Computed values

At the r2SCAN meta-GGA level, LaTiP2 (space group R-3m, #166) shows an atomic volume of 20.7 Å3/atom.

According to SevenNet-0 (machine-learned potential), cubic magnesium peroxide has an atomic volume of 9.8 Å3/atom.

At the r2SCAN meta-GGA level, Rb3AsO4 (rubidium arsenate) (space group P63, #173) shows an atomic volume of 26.3 Å3/atom.

According to PET-OMat-S (machine-learned potential), rocksaline MgMoN2 (+1% [0001] uniaxial strain) has an atomic volume of 9.9 Å3/atom. Experiment gives unstrained MgMoN2 (P63/mmc) a volume of 9.68 Å³/atom (298 K, diffraction).

According to MS-B86bl, ordered Zr2Ge0.5Si0.5 (space group I422, #97) has an atomic volume of 19.7 Å3/atom.

At the TM level, Sc4IrAu (space group P4/mmm) shows an atomic volume of 20.3 Å3/atom.

According to GFN1-xTB (tight binding), BeAg2I3Br (space group Cm, #8) has an atomic volume of 34.3 Å3/atom.

At the optB86b-vdW level, Ta2O5 (tantalum pentoxide) (space group Cmmm, #65) shows an atomic volume of 14.0 Å3/atom. Measurements on Ta2O5 (Pmmm) find a volume of 12.73 Å³/atom (diffraction).

According to rev-vdW-DF2, SnTiPtSe6 (space group R3, #146) has an atomic volume of 23.8 Å3/atom.

According to DFT (PBEsol), ordered GaTa0.5Nb0.5O4 (space group Cm, #8) has an atomic volume of 12.5 Å3/atom.

At the GFN1-xTB (tight binding) level, PbSe2 (lead diselenide) (space group Pnnm, #58) (remark: doubtful: it relaxed to a cell whose proportions differ from the given one's by over 8%) shows an atomic volume of 27.5 Å3/atom.

According to HSE06 hybrid DFT, Co2FeGa (space group P4/mmm, #123) has an atomic volume of 12.1 Å3/atom. As measured, Co2FeGa (Fm-3m) has a volume of 11.80 Å³/atom (diffraction).